C5H2N4 (Pca21): calculated and measured properties

Volume
- calculated, r²SCAN+rVV10: 11.7 Å³/atom
- lab: 12.49 Å³/atom (295 K, diffraction)